Computed values

Calculations on triclinic O11 Sb4 Ta2 (P-1) with SevenNet-l3i5 (machine-learned potential) yield an E<sub>form</sub> of -1.94 eV atom⁻¹. With DFT-r2SCAN, we obtain for tetragonal barium yttrium cobalt oxide (BaYCo<sub>2</sub>O<sub>5</sub>) (P4/mmm) (FM state) an E<sub>form</sub> of -2.36 eV atom⁻¹. When BaYCo2O5 (P4/mmm) is measured, the formation enthalpy is -2044 kJ/mol (with 5.018 oxygen atoms per formula unit, at 298 K, by solution calorimetry). With DFT-r2SCAN, we obtain for orthorhombic sodium palladium sulfide (Na<sub>2</sub>PdS<sub>2</sub>) (Cmc2<sub>1</sub>) an E<sub>form</sub> of -1.01 eV atom⁻¹. Calculations on Au2CdSiSe3Te (Cm) with DFT-PBEsol yield an E<sub>form</sub> of -0.16 eV atom⁻¹.